- DyRh₂Ge₂ [I4/mmm]: DFT (r2SCAN) volume 17.3 Å³ per atom
- Ba₂PdGeSi₂ [Pmm2]: optB88-vdW volume 26.4 Å³ per atom
- L12 HfAl₃: DFT (PBEsol) volume 16.7 Å³ per atom
- Pb15Zr16O45(TeO3) [P1]: DFT (r2SCAN) volume 14.6 Å³ per atom
- Ta₂O₅ [I4/m]: DFT (r2SCAN) volume 16.1 Å³ per atom [expt.: Ta2O5 (Pmmm): volume = 12.73 Å³/atom (diffraction)]
- InCrNbO₇ [P1̄]: r2SCAN+rVV10 volume 15.8 Å³ per atom
- PbTeO3 [C2/c]: DFT (r2SCAN) volume 18.2 Å³ per atom [expt.: volume = 17.46 Å³/atom (295 K, diffraction)]
- YFe₂B₂ [I4/mmm]: DFT (r2SCAN) volume 11.9 Å³ per atom
- ZrTa₂ [I4/mmm]: DFT (r2SCAN) volume 19.8 Å³ per atom
- Hf₂ZrSi₂Se [Pmmn]: DFT (r2SCAN) volume 18.2 Å³ per atom
- SbTe [P3̄m1]: rev-vdW-DF2 volume 32.4 Å³ per atom
- W₃NiGa₂C [Fd3̄m]: DFT (PBEsol) volume 12.6 Å³ per atom
- Pd₂Cu₁₀AuZn₃Sb₂ [I4/mmm]: DFT (r2SCAN) volume 14.0 Å³ per atom
- Co₃IrSb₄S₄ [R3]: DFT (r2SCAN) volume 17.1 Å³ per atom
- Pt4AgAu [Cm]: DFT (r2SCAN) volume 15.9 Å³ per atom
- LiLa₃MgO₆ [R3̄c]: DFT (r2SCAN) volume 13.0 Å³ per atom
- TiInB [P6̄m2]: DFT (r2SCAN) volume 15.1 Å³ per atom
- Sc₂B₃C [P6/mmm]: DFT (r2SCAN) volume 9.5 Å³ per atom
- KBa2Pd2 [P63/mmc], no spin: DFT (r2SCAN) volume 34.9 Å³ per atom
- Ta₅Nb₄Cd₃P₆S₆ [P6̄2m]: DFT (r2SCAN) volume 18.2 Å³ per atom
- La₃InO₆ [Cmc2₁]: DFT (r2SCAN) volume 16.5 Å³ per atom
- Co3Al5O12 [R3]: DFT (r2SCAN) volume 8.5 Å³ per atom
- Ag₂Mg₂O₃ [R3̄m]: DFT (r2SCAN) volume 11.3 Å³ per atom
- Ti₂Ru₂Rh₂Ga₃ [I4/mmm]: DFT (r2SCAN) volume 14.2 Å³ per atom